{"formula": "rhombohedral ordered Ge0.5Si0.5C", "sg": "R3m", "xc": "PET-OMAD-S (machine-learned potential)", "atomic volume [Å³/atom]": 11}
{"formula": "hexagonal CdS (cadmium sulfide)", "sg": "P63/mmc", "xc": "PET-OMat-S (machine-learned potential)", "atomic volume [Å³/atom]": 21, "expt.": "CdS (F-43m): volume 24.81 Å³/atom (diffraction)"}
{"formula": "tetragonal LiBeP (lithium beryllium phosphide)", "sg": "P4/nmm", "xc": "DFT (LDA)", "atomic volume [Å³/atom]": 12, "expt.": "volume 13.15 Å³/atom (diffraction)"}
{"formula": "rhombohedral ZnAl2P2I2", "sg": "R3m", "case": "external pressure of 1 GPa", "xc": "rVV10", "atomic volume [Å³/atom]": 27}
{"formula": "tetragonal TaW2N3 (tantalum tungsten nitride)", "sg": "I4/mmm", "xc": "DFT (r2SCAN)", "atomic volume [Å³/atom]": 11}
{"formula": "InGaZnO4", "sg": "R3m", "xc": "DFT (r2SCAN)", "atomic volume [Å³/atom]": 12}
{"formula": "trigonal ordered Hg0.5Zn0.5S", "sg": "P3m1", "case": "-3% strain applied along the [11-20] axis", "xc": "SevenNet-l3i5 (machine-learned potential)", "atomic volume [Å³/atom]": 23}
{"formula": "HfGeTi2O8", "sg": "Pmm2", "xc": "rVV10", "atomic volume [Å³/atom]": 11}
{"formula": "rhombohedral ordered Sn0.125Si0.875C", "sg": "R3m", "case": "-1% strain applied along the [0001] axis", "xc": "DFT-PBE", "atomic volume [Å³/atom]": 11}
{"formula": "hexagonal CdAl2SnO6 (cadmium aluminum tin oxide)", "sg": "P-6m2", "xc": "SevenNet-l3i5 (machine-learned potential)", "atomic volume [Å³/atom]": 13}
{"formula": "Cu2TlS2", "sg": "I4/mmm", "xc": "DFT (r2SCAN)", "atomic volume [Å³/atom]": 19, "expt.": "volume 19.09 Å³/atom (diffraction)"}
{"formula": "orthorhombic RuNiGe2 (ruthenium nickel germanide)", "sg": "Pmn21", "case": "under biaxial strain of -3% in the (010) plane", "xc": "DFT-PBEsol", "atomic volume [Å³/atom]": 14}